ordered Al$_{0.25}$Ga$_{0.75}$SCl in #8 was studied in LDA, where its theoretical minimum vertical band gap equals 3.037 eV.
Within rigid-ion Morse (force field), CaIrO3-type magnesium metagermanate (biaxially strained by -0.5% in the (001) plane) is found to have a V/N of 9.3 Å³/atom. Measurements on unstrained MgGeO3 (C2/c) find a volume of 10.88 Å³/atom (293 K, diffraction).
Cu$_{3}$Ti$_{2}$ in #129 was studied in PBEsol+DMFT, where its maximum long-time d-shell magnetic moment in the paramagnetic phase equals 0.363 μ_B, its largest instantaneous d-electron local moment equals 1.695 μ_B and its quasiparticle mass renormalization equals 1.385.
Within r2SCAN, EuPd5 in F-43m is found to have a V/N of 17.6 Å³/atom.
CaO$_{3}$Pt in #182 was studied in HSE06, where its theoretical minimum vertical band gap equals 4.143 eV.
Within PBEsol+DMFT, CoGe$_{2}$Pt$_{2}$Ti in #187 (at 9 gigapascals) is found to have a maximum long-time d-shell magnetic moment in the paramagnetic phase of 0.357 μ_B, a largest instantaneous d-electron local moment of 1.660 μ_B and a quasiparticle mass renormalization of 1.342.
InSiS3 in P-31m was studied in MACE-MPA-0+D3(BJ) (machine-learned potential) (remark: without LO-TO splitting), where its highest phonon wavenumber at q = 0 (without LO–TO splitting) equals 574 cm-1.
CaIrRh$_{3}$Sr in #160 (biaxially strained by +3% in the (11$\bar{2}$0) plane) was studied in vdW-DF, where its DOS near E$_{F}$ (about ±0.2 eV) equals 1.106 states/eV per atom.
Within r2SCAN, Al$_{4}$CN$_{2}$Se in #121 is found to have an electron effective mass of 0.24 m_0.
Within r2SCAN, Mo$_{2}$O$_{4}$Zn in #227 (+1.5% uniaxial deformation along [110]) is found to have a V/N of 11.1 Å³/atom.
Within mTASK, AsGa$_{2}$In$_{2}$N$_{2}$Sb in #5 (remark: doubtful: the gap is so narrow that the bands may be crossed or inverted) is found to have a theoretical minimum vertical band gap of 0.531 eV.
Sn6S5 in C2/m was studied in PET-OMat-S (machine-learned potential), where its lowest optical phonon frequency at Γ (imaginary shown as negative) equals -73.66 cm-1.
Within GW (G0W0 from r²SCAN), Sr2Cu2ZrSe5 in C2/m (+1.5% uniaxial strain along [010]) is found to have a theoretical bandgap of 0.60 eV.
Within MS2, magnesium acetylide (MgC$_{2}$) in #136 (biaxially strained by +0.8% in the (001) plane) is found to have a median optical transition energy E$_{med}$ of 6.963 eV, an E(ε) − E(0) of 1.012 meV/atom and a mean biaxial stress (tension positive) of 1.851 GPa.
Within r²SCAN+D3(BJ), Hf$_{2}$S$_{4}$Se$_{2}$Ta in #8 is found to have a theoretical bandgap of 0.00 eV.
Within r²SCAN+D3(BJ)-ATM, Sr2Zr3O8 in C2/m (at 4 GPa) is found to have an electron effective mass of 1.24 m_0.
Mg$_{7}$Pb in #187 was studied in WC, where its DOS near E$_{F}$ (about ±0.2 eV) equals 0.431 states/eV per atom.
InNb$_{3}$ in #223 (-0.75% uniaxial deformation along [110]) was studied in PET-OMat-S (machine-learned potential), where its V/N equals 19.0 Å³/atom. Experimentally, unstrained InNb3 (Pm-3n) has a volume of 18.64 Å³/atom (diffraction).
Ni2ZrSnO6 in R3 (spins alternating (0001) planes) was studied in HSE06, where its magnetic moment per atom equals 0.00 Bohr magnetons per atom.
hcp iron (120° spiral magnetic order) was studied in PBEsol, where its V/N equals 9.8 Å³/atom. When Fe (Im-3m) is measured, the volume is 11.84 Å³/atom (diffraction).
Os2Ir in C2/m was studied in PET-OMat-S (machine-learned potential), where its Hill-averaged shear modulus G$_{H}$ equals 222.0 GPa, its isotropic Young's modulus in the Voigt–Reuss–Hill (VRH) scheme equals 553.1 GPa, its Voigt-Reuss-Hill Poisson ratio ν$_{VRH}$ equals 0.246, its polycrystalline longitudinal sound velocity equals 5.476 km/s, its polycrystalline shear wave velocity equals 3.180 km/s and its Debye temperature from elastic constants equals 431.4 K.
Cu$_{2}$O$_{2}$Sr in #141 (biaxially strained by -2% in the (100) plane) was studied in PBEsol, where its theoretical bandgap equals 1.68 eV. Experimentally, unstrained Cu2O2Sr (tetragonal, I41/amd) has a band gap of 3.3 eV (direct).
Within PBEsol, Co$_{5}$P$_{2}$Y$_{2}$ in #123 is found to have a magnetic moment per atom of 0.06 Bohr magnetons per atom.
Within PBEsol+SOC, Co$_{2}$In$_{2}$Pd$_{3}$ in #12 is found to have a magnetic moment per atom of 0.45 Bohr magnetons per atom.